PET-MAD-S 1.6+D3(BJ) (machine-learned potential) predicts that Hg7S5Se2 (I-4m2, no. 119) has a single-crystal elastic constant C44 of 18.17 GPa, a Hill-averaged Poisson ratio of 0.402, a longitudinal wave velocity of the polycrystalline aggregate of 3.021 km s⁻¹, a transverse wave speed cT in a polycrystalline solid of 1.226 km s⁻¹ and an elastic Debye temperature θD of 138.2 K.
DFT-PBE predicts that TaSiC2 (P3m1) (+1.5% shear strain between [11-20] and [1-100]) has an electronic DOS in a window of about ±0.2 eV centered on the Fermi energy of 0.486 states/eV per atom and a mean carrier speed at the Fermi energy of 3.319 10⁵ m/s.
DFT-PBEsol predicts that a sheet of GeSe (germanium selenide) (biaxial strain ε∥ = +3%) has a softest optical mode frequency at q = 0 (negative if unstable) of 66.57 cm^-1.
SevenNet-0 (machine-learned potential) gives SnCuSi2O6 (C2/c) (remark: without LO-TO splitting) a highest phonon wavenumber at q = 0 (without LO–TO splitting) of 1022 cm^-1.
DFT-PBEsol gives 4H-gold an a-axis lattice constant of 2.888 Å, a cell parameter along the c axis of 9.574 Å, a crystal density of 18.91 g/cc, an average nearest-neighbor distance of 2.888 Å, a smallest first-neighbour distance of gold of 2.888 Å and a longest Au bond length in the first coordination shell of 2.917 Å. As measured, Au (Fm-3m) has a density of 19.3 g/cm³ (pure).
MACE-MPA-0 (machine-learned potential) gives WNbSi4 (I4_1/amd, no. 141) a formation energy per atom of -0.4 eV atom⁻¹.
PBE0 gives 1T-tin disulfide a calculated lowest direct bandgap of 3.196 eV. Experiment gives it a smallest direct gap of 2.88 eV (optical measurement).
DFT-PBE gives CrSeO6 (Pmma, no. 51) a mean atomic volume of 16 A^3/atom.